SrMgB$_{2}$O$_{5}$ (P1) was studied in DFT (r2SCAN), where its volume equals 10.6 Å³/atom. In the lab, CuScO2 (R-3m) shows an optical gap of 3.88 eV (3-layer polytype, powder, UV-vis absorption spectra). Within hybrid DFT (HSE06), delafossite CuScO$_{2}$ (R$\bar{3}$m) is found to have a calculated least direct gap of 3.68 eV, a density of 4.56 g/cm³ and an energy above competing phases of -13 meV/atom.